Calculated properties

DFT-HSE06 run on Cs2NaInH6 (Fm-3m, #225), neutral point defect Cu_i, 40-atom supercell finished: calculated widest gap near the Fermi level = 1.649 eV, calculated gap between filled and empty levels = 0.000 eV
DFT-PBEsol run on Mg8SbAs3N2 (Amm2, #38) finished: formation energy = -0.59 eV/atom
DFT (LDA) run on V3Mo8 (C2/m, #12), point defect Nb_V (site 2 of 2), 1 of 9 replaced finished: density of states within about 0.4 eV of the Fermi level = 0.584 states/eV per atom
mBEEF run on YSc2InN4 (Imma), (110) surface, 11.5 Å film finished: electron affinity = 2.32 eV
DFT-r2SCAN run on BaAu3Si (11-20) (R3m, #160), 13.5 Å thin film (remark: doubtful: the cells may differ in a second way, such as a distortion that only some of them made, so their differences needn't come from the stated change) finished: work function = 3.80 eV
r²SCAN+D4 run on CaCu4Zn2 (I4/mmm), (101) surface, 11.7 Å film (remark: doubtful) finished: density of states within about 0.2 eV of the Fermi level = 0.297 states/eV per atom
GAM run on Föppl-structure LiO, point defect Mg_Li (site 2 of 2), 1 of 16 replaced finished: net spin moment of the cell = 1 μB, largest spin moment on one atom = 0.149 μB
DFT-r2SCAN run on Ag2CuSnS4 (I-4, #82) finished: lattice constant a = 5.708 Å, lattice constant c = 10.89 Å
PET-OMat-S (machine-learned potential) run on CaPd2Zn2 (I4/mmm, #139) finished: elastic constant C44 = 23.19 GPa, Poisson's ratio (Hill average) = 0.361, longitudinal speed of sound in a polycrystal = 3.945 km/s, transverse speed of sound in a polycrystal = 1.841 km/s, elastic Debye temperature = 230.5 K
DFT-r2SCAN run on Hf2Zr2NbN5 (C2), Na substituting for Zr (site 1 of 2), 1 in 6 finished: substitution energy = 1.37 eV
DFT-HSE06 run on Ag5Al4 (100) (I4/mmm, #139), 8.7 Å thin film finished: calculated band gap = 0.00 eV
DFT (LDA) run on Pd3NiSe6 (R3, #146), point defect S_Se (site 1 of 2), 1 of 24 replaced (remark: doubtful) finished: density of states within about 0.4 eV of the Fermi level = 0.518 states/eV per atom
DFT-PBEsol run on Sn2Te3 (R-3m, #166), nanosheet, 1-layer-thick film (remark: doubtful) finished: density of states within about 0.2 eV of the Fermi level = 0.534 states/eV per atom
DFT-PBEsol run on Ag5Cu3 (I4mm), (100) surface, 7.9 Å film finished: surface energy = 1.27 J/m2
DFT-r2SCAN run on Bi2SO6 (001) (C2/c, #15), 11.7 Å thin film finished: surface energy = 0.44 J/m2
PBEsol+D3 run on Te3As4 (C2/m, #12), neutral point defect V_As (site 3 of 4), 42-atom cell, As-rich growth conditions (remark: doubtful: it includes the strain energy of another functional's geometry) finished: formation energy = 1.88 eV
DFT-HSE06 run on CuGaCr4S8 (F-43m) (remark: not the ground state) finished: calculated widest gap near the Fermi level = 0.887 eV, calculated gap between filled and empty levels = 0.887 eV, largest spin moment on one atom = 2.963 μB [measured: ordered moment = 2.47 μB (for Cr, 2 K, powder neutron diffraction)]
DFT-HSE06 run on Fe4Co4PtNi (Amm2) (remark: doubtful: it includes the strain energy of another functional's geometry) finished: formation energy = -0.15 eV/atom
DFT-PBEsol run on La4ZrTi3Si4 (I-42m, #121) finished: volume = 22.3 Å³/atom
r²SCAN+SOC run on Zr2Ti6Si7Ge (Cm, #8), neutral point defect V_Ti (site 4 of 5), 32-atom supercell finished: density of states within about 0.4 eV of the Fermi level = 0.425 states/eV per atom
mBEEF run on Ni2AgCuAl6 (11-20) (P3m1, #156), 8.2 Å thin film finished: work function = 4.71 eV
DFT-HSE06 run on La2Pt6Pd2P (Cm, #8), neutral point defect La_i, 33-atom supercell, elemental reference states (remark: doubtful: it includes the strain energy of another functional's geometry) finished: formation energy = 1.47 eV
SevenNet-l3i5 (machine-learned potential) run on Ga8P3As5 (Cm, #8), neutral point defect V_As (site 2 of 5), 32-atom supercell, elemental reference states finished: formation energy = 2.61 eV
PBEsol+DMFT run on RuPb2 (P4/mmm, #123) finished: largest lasting moment of a d shell in the paramagnet = 0.230 μB, largest instantaneous moment of a d shell = 1.500 μB, mass enhancement of the quasiparticles = 1.198